cesium thulium zinc sulfide (CsTmZnS3) (space group Cmcm) | HSE06 hybrid DFT (remark: 4f levels left out) | theoretical E_g^dir: 3.74 eV
Na4GeO4 (space group P-1) | HSE06 hybrid DFT | theoretical E_g^dir: 4.75 eV | theoretical band gap with SOC: 4.66 eV
thallium copper palladium chloride (TlCuPdCl6) (space group C2) | r2SCAN+rVV10 | theoretical E_g^dir: 0.42 eV | theoretical band gap with SOC: 0.41 eV
CsTc(PO4)2 (space group R-3) | HSE06 hybrid DFT | theoretical E_g^dir: 1.65 eV
SrEuI2F2 (space group P4mm) | HSE06 hybrid DFT | theoretical E_g^dir: 3.63 eV | theoretical band gap with SOC: 3.33 eV
Ga4GeSb2Te (space group I-42m) | HSE06 hybrid DFT | theoretical E_g^dir: 0.91 eV | theoretical band gap with SOC: 0.69 eV | theoretical smallest same-k valence-to-conduction gap with SOC: 0.69 eV
radium manganese chloride (RaMnCl5) (space group Cc) | HSE06 hybrid DFT | theoretical E_g^dir: 2.48 eV | theoretical band gap with SOC: 2.45 eV
niobium vanadium oxide (NbVO5) (space group P4/nmm) | GW (G₀W₀@r2SCAN) | theoretical E_g^dir: 3.40 eV | quasiparticle weight at the valence band maximum: 0.73 | Z(CBM): 0.75 | theoretical band gap with SOC: 3.40 eV | theoretical smallest same-k valence-to-conduction gap with SOC: 3.40 eV
silver gold selenide (Ag3AuSe2) (space group I4_132) | HSE06 hybrid DFT | theoretical E_g^dir: 0.89 eV | theoretical band gap with SOC: 0.91 eV | theoretical smallest same-k valence-to-conduction gap with SOC: 0.91 eV; vs measured: band gap 0.9 eV (powder, diffuse reflectance)
rubidium terbium sulfide (RbTbS2) (space group R-3m) | GW (G₀W₀@r2SCAN) (remark: 4f levels left out) | theoretical E_g^dir: 4.72 eV | quasiparticle weight at the valence band maximum: 0.78 | Z(CBM): 0.81
silver manganese bromide (AgMnBr5) (space group P1) | HSE06 hybrid DFT | theoretical E_g^dir: 0.93 eV
ZnFeSiO4 (space group Cmcm) | HSE06 hybrid DFT | theoretical E_g^dir: 2.53 eV